Q: What does revPBE give for Mn3 Sn1 (#194)?
A: The D(E) averaged from about 0.2 eV below to about 0.2 eV above E$_F$ is 0.878 states/eV per atom, the spin polarization near E$_F$ is 13.13 % and the largest on-site spin moment is 1.617 μB.
As measured, it has an ordered moment of 3 μB (for Mn, by neutron diffraction).

Task: estimate the DFT-LDA result for Hf1 Re1 Te4 (#156).
Answer: D(E) averaged from about 0.2 eV below to about 0.2 eV above E$_F$ 0.727 states/eV per atom, spin polarization near E$_F$ 27.96 % and largest on-site spin moment 0.645 μB